{"compound": "Y6Sb5Se", "space_group": "C2/m", "system": "(010) surface, 12.8 Å film", "method": "HSE03", "theoretical electronic band gap [eV]": 0.00}
{"compound": "K4LiCuAsSb", "space_group": "Cm", "method": "DFT-HSE06", "theoretical electronic band gap [eV]": 1.58}
{"compound": "Ti-Ru compound Ti3Ru", "space_group": "P4/mmm", "system": "(110) facet, 4.3 Å film", "method": "WC", "theoretical electronic band gap [eV]": 0.00}
{"compound": "(100) ordered In0.4Ga0.2Al0.4Sb surface", "space_group": "I-4m2", "system": "8.9 Å film", "method": "DFT-PBEsol", "theoretical electronic band gap [eV]": 0.57}
{"compound": "(100) BaSF surface", "space_group": "C2/m", "system": "11.7 Å film", "method": "HSE12s", "theoretical electronic band gap [eV]": 2.88, "measured": "bulk BaSF (C2/m): band gap 2.7 eV (optical reflectance)"}
{"compound": "Ta-Mo-Zn-Ga compound Ta2MoZnGa", "space_group": "Pmc21", "method": "BLYP", "theoretical electronic band gap [eV]": 0.00}
{"compound": "tin(IV) sulfide", "space_group": "Fd-3m", "method": "DFT-r2SCAN", "theoretical electronic band gap [eV]": 1.54, "measured": "SnS2 (P-3m1): band gap 2.1 eV (n-type)"}
{"compound": "Sc-Pd-Ga compound Sc2PdGa3", "space_group": "P63/mmc", "system": "(10-10) facet, 4.6 Å film", "method": "DFT-r2SCAN", "theoretical electronic band gap [eV]": 0.00}
{"compound": "Zr-Cu-Ga compound Zr4CuGa", "space_group": "P4/mcc", "system": "(101) facet, 6.1 Å film", "method": "DFT-HSE06", "theoretical electronic band gap [eV]": 0.00}
{"compound": "Mg-Zr-Ta compound Mg5Zr2Ta2", "space_group": "Immm", "method": "r2SCAN+rVV10", "theoretical electronic band gap [eV]": 0.00}
{"compound": "(11-20) O3-sodium cobalt oxide surface", "system": "7.2 Å film", "method": "DFT-PBEsol", "remark": "doubtful: the gap is so narrow that the bands may be crossed or inverted", "theoretical electronic band gap [eV]": 0.08}
{"compound": "(010) Mg3SeTe2 surface", "space_group": "Cc", "system": "20.0 Å film", "method": "BLYP", "theoretical electronic band gap [eV]": 2.46}
{"compound": "MgSnN2", "space_group": "I-42d", "system": "(110) surface, 3.4 Å film", "method": "DFT-PBEsol", "theoretical electronic band gap [eV]": 1.16, "measured": "bulk MgSnN2 (alloy, Fm-3m): band gap 2.3 eV"}
{"compound": "Y3Zn2Si4", "space_group": "C2/m", "system": "(001) surface, 15.7 Å film", "method": "DFT-r2SCAN", "theoretical electronic band gap [eV]": 0.00}
{"compound": "(11-20) TaTi2SiC4 surface", "space_group": "P3m1", "system": "6.5 Å film", "method": "DFT-HSE06", "theoretical electronic band gap [eV]": 0.00}
{"compound": "Ce-Ru-Al compound Ce2Ru2Al", "system": "(010) thin film, about 10 Å thick, with La for the outermost Ce", "method": "DFT-HSE06", "theoretical electronic band gap [eV]": 0.00}